DFT results

Compound & Symmetry & Method & Result & expt. \\
\hline
Cs5BiO5 & P1 & DFT-r2SCAN & computed energy band gap 1.9 eV & - \\
tetragonal RhGa₃ & P4₂/mnm & DFT-r2SCAN & formation energy from the elements -0.4 eV atom⁻¹ & formation enthalpy = -0.4654 eV/atom (powder, high-temperature direct synthesis calorimetry) \\
orthorhombic ScPtAl & Pnma & DFT-r2SCAN & magnetic moment 0.0 Bohr magnetons per atom & - \\
orthorhombic ZrTi₃Be₂B₂ & Pmm2 & DFT-r2SCAN & maximum magnetic moment on an individual atom 0.40 μ_B; net magnetization 0.00 T; magnitude of the spin polarization at the Fermi level 11 % & - \\
tetragonal MgTi₂Rh₄Pd₅ & P4/mmm & DFT-r2SCAN & V/N 15 A^3/atom & - \\
tetragonal Dy₂Pd₄PbBi & P4/mmm & DFT-r2SCAN & formation energy from the elements -0.8 eV atom⁻¹ & - \\
cubic Cs₂LiLuCl₆ & Fm3̄m & DFT-r2SCAN & V/N 28 A^3/atom & - \\
KNaTl2Te4 & I422 & DFT-r2SCAN & V/N 34 A^3/atom & - \\